Calculated properties

crystal	symmetry	case	measured	method	remark	result
orthorhombic copper diselenide	-	-	-	r2SCAN meta-GGA	-	net magnetic moment μ 0.00 Bohr magnetons per atom
ordered Sr$_{0.5}$Ca$_{0.5}$Pd$_2$	F$\bar{4}$3m	-	-	r2SCAN meta-GGA	-	300 K resistivity of 8-nm-wide square nanowires calculated with the r²SCAN functional 51.6 μΩ cm
PdAuAl4	P4/mmm	-	-	r2SCAN meta-GGA	-	transparency bandwidth above the lowest plasmon energy 0.00 eV; hyperbolic bandwidth 0.00 eV; C* 57; lightness L* 88; CIELAB red–green component 2; b* 57
SrBi$_2$O$_6$	P$\bar{3}$1m	-	-	r2SCAN meta-GGA	-	electron effective mass 0.44 m₀
Ba$_2$TiNbO$_6$	Fm$\bar{3}$m	-	-	r2SCAN meta-GGA	-	transparency bandwidth above the lowest plasmon energy 2.49 eV; hyperbolic bandwidth 0.00 eV; C* 16; lightness L* 31; CIELAB red–green component -4; b* -16
CaFe2Si2	I4/mmm	-	-	DFT (PBEsol)	-	density 4.65 g/cm^3; Fermi-level density of states 0.74 per eV per atom
ScTa3C4	Pm-3m	-	-	DFT (PBEsol)	-	current spin polarisation (positive for majority spin) 0.0 %
Pd$_2$HgTl	Fm$\bar{3}$m	-	-	DFT (PBEsol)	-	density 14.57 g/cm^3; Fermi-level density of states 0.47 per eV per atom
SrScHO2	P4/mmm	-	-	r2SCAN meta-GGA	without LO-TO splitting	top zone-centre optical mode 1734 cm-1
Yb$_3$InN	Pm$\bar{3}$m	-	-	r2SCAN meta-GGA	-	density 9.75 g/cm^3; formation energy ΔE$_{cp}$ relative to the most competing phases -15 meV per atom; E$_{coh}$ per atom 3.65 eV per atom; Fermi-level density of states 3.11 per eV per atom
AlMoO$_4$	C2/m	-	-	r²SCAN+D4	-	net magnetic moment μ 0.00 Bohr magnetons per atom
A15 Ta$_3$Sb	-	-	-	r²SCAN+rVV10	-	net magnetic moment μ 0.00 Bohr magnetons per atom
ScCrS3	R3c	-	-	r²SCAN+rVV10	-	net magnetic moment μ 0.60 Bohr magnetons per atom
Li4P2S6	P-31m	-	Li4P2S6 (trigonal P321): band gap 3.74 eV (powder, diffuse reflectance spectroscopy)	HSE06 hybrid DFT	-	theoretical direct band gap 3.69 eV; density 2.23 g/cm^3
K3NaB3N3	P3	compare: mixture	-	PBEsol against the same mixture	-	PBEsol decomposition energy ΔE$_{decomp}$ (compound minus competing-phase mixture) 37 meV per atom
Cu2OF3	P-1	-	-	r2SCAN meta-GGA	-	density 5.05 g/cm^3; formation energy ΔE$_{cp}$ relative to the most competing phases 109 meV per atom; E$_{coh}$ per atom 3.61 eV per atom
TiTc3	Fm-3m	-	-	a learned potential, on a structure that the potential relaxed and DFT didn't	-	volume of the MLFF-optimized structure without DFT optimization 14.49 Å³/atom; ΔE$_f$ with both energy and relaxation from an ML potential instead of DFT -0.220 eV per atom; ΔE$_{MLIP}$ vs. competing phases (MLIP-relaxed, not DFT-relaxed) 58 meV per atom
NaRu2As2	I4/mmm	-	-	rev-vdW-DF2	-	formation enthalpy -0.30 eV per atom
Cs3SbO3	P213	-	-	r2SCAN meta-GGA	-	averaged effective mass of the heavier carrier type (electron or hole) 4.45 m₀; heavier-to-lighter carrier mean effective mass ratio 1.85
MgRhH	Pmma	-	-	r2SCAN meta-GGA	-	formation enthalpy -0.46 eV per atom
lanthanum monosilicide (LaSi)	Cmcm	-	LaSi (Pnma): volume 25.16 Å³/atom (diffraction)	DFT (PBEsol)	-	cell volume per atom 24.7 Å³/atom
BaBe$_2$Cl$_6$	C2	-	-	r2SCAN meta-GGA	-	cell volume per atom 23.6 Å³/atom
magnesium cyanamide (MgCN$_2$)	R$\bar{3}$m	-	-	HSE06 hybrid DFT	-	theoretical direct band gap 5.94 eV
triclinic stannous pyrophosphate	-	-	-	r2SCAN meta-GGA	-	net magnetic moment μ 0.00 Bohr magnetons per atom